First-principles data

Task: estimate the PBE0@PBE result for a tetragonal BaGaLaO4(100) slab [#107] (d_slab = 6.0 Å).
Answer: theoretical Eg 3.24 eV

Task: estimate the HSE06@PBE result for gamma-tellurium dioxide.
Answer: theoretical Eg 4.06 eV
Measurements on TeO2 (P41212) find an optical gap of 3.69 eV (from a Tauc plot for an indirect gap, at room temperature, by diffuse reflectance, on a powder).

Q: What does PBE give for a free-standing 2D crystal of indium(I) chloride?
A: The theoretical Eg is 2.77 eV.

Task: estimate the HSE06@PBE result for an orthorhombic ordered Si0.5Ge0.5O2(010) slab [#65] (d_slab = 9.3 Å).
Answer: theoretical Eg 3.60 eV

Q: What does RPBE give for a monoclinic ordered Ta0.5Nb0.5As0.5P0.5(010) slab [#7] (d_slab = 9.6 Å) (remark: doubtful: the gap is so narrow that the bands may be crossed or inverted)?
A: The theoretical Eg is 0.02 eV.

Q: What does BLYP give for tetragonal AlHf4Ni4Sn [#83]?
A: The theoretical Eg is 0.00 eV.

Q: What does PBE give for an orthorhombic CoFe(001) slab [#74] (d_slab = 15.9 Å)?
A: The theoretical Eg is 0.00 eV.
Measurements on bulk CoFe (phase not stated) find a band gap of 0 eV (metallic, no gap).

Q: What does r2SCAN give for a rhombohedral ordered Ga0.5Al1.5O3(11-20) slab [#148] (d_slab = 4.9 Å)?
A: The theoretical Eg is 4.11 eV.
Measurements on Ga0.5Al1.5O3 (alloy, R-3c) find a band gap of 7.88 eV (film, XPS energy-loss onset).

Q: What does PBEsol give for hexagonal cesium calcium bromide [#194]?
A: The theoretical Eg is 4.11 eV.

Task: estimate the r2SCAN result for orthorhombic Ag2O2Pd [#71].
Answer: theoretical Eg 0.24 eV

Task: estimate the HSE06@PBE result for a wurtzite zinc oxide(10-10) slab (d_slab = 8.4 Å).
Answer: theoretical Eg 2.67 eV
Experimentally, bulk ZnO (wurtzite, P63mc) has a band gap of 3.4 eV (300 K).

Q: What does HSE06@PBE give for the (110) surface of Zn2GeO4 [I-42d] (10.1 Å film)?
A: The theoretical Eg is 3.47 eV.
Experimentally, bulk Zn2GeO4 (willemite, R-3) has a band gap of 4.6 eV.